crystal & symmetry & functional & result & measured \\
\hline
H$_2$SiCO & No. 36 & DFT-HSE06 & calculated minimum direct band gap 6.21 eV & - \\
Sc$_{15}$GdO$_{24}$ & No. 5 & DFT-HSE06 & calculated minimum direct band gap 5.65 eV & - \\
Cr2Zr2SnO12 & Pbcn & DFT-r2SCAN & calculated minimum direct band gap 2.49 eV & - \\
EuLu6ZrMo12O48 & P1 & PBE0 & calculated minimum direct band gap 1.85 eV; crystal density 3.85 g/cm3; formation energy ΔE$_{cp}$ relative to the most competing phases 1 meV per atom & - \\
TcNb$_7$ScCuO$_{21}$ & No. 1 & DFT-HSE06 & calculated minimum direct band gap 2.15 eV & - \\
TaCuO$_3$ & No. 167 & DFT-HSE06 & calculated minimum direct band gap 2.14 eV & band gap = 2.23 eV (powder, diffuse reflectance) \\
Ca7Mg2Te4Se5 & P-3m1 & DFT-r2SCAN & calculated minimum direct band gap 2.52 eV & - \\
MgNaF$_3$ & No. 221 & DFT-HSE06 & calculated minimum direct band gap 8.80 eV & - \\
W$_4$In$_3$Se$_{11}$ & No. 143 & DFT-HSE06 & calculated minimum direct band gap 0.69 eV; calculated electronic band gap E$_g$ with SOC included 0.41 eV & - \\
Mg$_4$S$_5$Cl$_6$ & No. 2 & DFT-HSE06 & calculated minimum direct band gap 3.81 eV & - \\
Hf$_3$Sc$_2$N$_6$ & No. 12 & DFT-HSE06 & calculated minimum direct band gap 2.14 eV; calculated electronic band gap E$_g$ with SOC included 1.38 eV & - \\
ZnSrSbF & No. 129 & DFT-HSE06 & calculated minimum direct band gap 0.56 eV; calculated electronic band gap E$_g$ with SOC included 0.34 eV & - \\
InYSe$_2$ & No. 166 & DFT-HSE06 & calculated minimum direct band gap 2.10 eV; calculated electronic band gap E$_g$ with SOC included 1.22 eV & - \\
WSr$_3$N$_4$ & No. 31 & r2SCANh & calculated minimum direct band gap 3.23 eV; calculated electronic band gap E$_g$ with SOC included 3.09 eV; crystal density 5.40 g/cm3; formation energy ΔE$_{cp}$ relative to the most competing phases 50 meV per atom & - \\
CsTaF6 & R-3 & DFT-r2SCAN & calculated minimum direct band gap 7.16 eV & - \\
IrLaK$_3$O$_6$ & No. 167 & DFT-r2SCAN & calculated minimum direct band gap 1.01 eV & - \\
SnO$_5$S & No. 15 & DFT-HSE06 & calculated minimum direct band gap 5.01 eV; calculated electronic band gap E$_g$ with SOC included 4.94 eV; crystal density 4.11 g/cm3; formation energy ΔE$_{cp}$ relative to the most competing phases 17 meV per atom & - \\
SnHfO$_4$ & No. 38 & DFT-HSE06 & calculated minimum direct band gap 3.25 eV; calculated electronic band gap E$_g$ with SOC included 3.26 eV & - \\
BaSiO$_3$ & No. 19 & DFT-HSE06 & calculated minimum direct band gap 6.50 eV; calculated electronic band gap E$_g$ with SOC included 6.37 eV & - \\
BaYAuTe3 & Cmcm & DFT-HSE06 & calculated minimum direct band gap 1.48 eV; calculated electronic band gap E$_g$ with SOC included 0.97 eV & - \\
AlCsTe$_2$ & No. 15 & DFT-HSE06 & calculated minimum direct band gap 2.87 eV; calculated electronic band gap E$_g$ with SOC included 2.79 eV & - \\
Hg$_3$Bi$_2$OF$_{10}$ & No. 1 & DFT-HSE06 & calculated minimum direct band gap 4.31 eV & - \\
ScLa$_3$O$_6$ & No. 148 & DFT-HSE06 & calculated minimum direct band gap 5.63 eV; crystal density 5.64 g/cm3 & - \\
La$_2$SrO$_4$ & No. 227 & DFT-HSE06 & calculated minimum direct band gap 5.14 eV; calculated electronic band gap E$_g$ with SOC included 5.11 eV & - \\
CuLa$_2$CsSe$_4$ & No. 63 & DFT-HSE06 & calculated minimum direct band gap 1.95 eV; calculated electronic band gap E$_g$ with SOC included 1.86 eV; crystal density 5.36 g/cm3; formation energy ΔE$_{cp}$ relative to the most competing phases -18 meV per atom & - \\
PbP2O7 & P-1 & DFT-HSE06 & calculated minimum direct band gap 4.11 eV; calculated electronic band gap E$_g$ with SOC included 4.07 eV & - \\
NiFeTiZrSb$_2$ & No. 160 & DFT-HSE06 & calculated minimum direct band gap 1.57 eV; calculated electronic band gap E$_g$ with SOC included 1.44 eV & - \\
ZrSnO4 & P2/c & DFT-HSE06 & calculated minimum direct band gap 5.42 eV & - \\
Tl$_2$SiO$_5$ & No. 58 & DFT-HSE06 & calculated minimum direct band gap 2.08 eV & - \\
In$_2$BiO$_3$ClF$_2$ & No. 57 & r2SCAN+rVV10 & calculated minimum direct band gap 2.42 eV & - \\
CrZr$_2$O$_{12}$As$_2$ & No. 60 & DFT-HSE06 & calculated minimum direct band gap 3.77 eV & - \\
GdLuO3 & Pnma & DFT-HSE06 & calculated minimum direct band gap 6.05 eV & - \\